DFT results

| Formula | Symmetry | Method | Formation enthalpy [eV/atom] | experiment |
|---|---|---|---|---|
| monoclinic triiron tetraselenide (Fe3Se4) | C2/m, No. 12 | DFT-r2SCAN | -0.33 | formation enthalpy -235 kJ/mol (give or take 0.044, at 298 K) |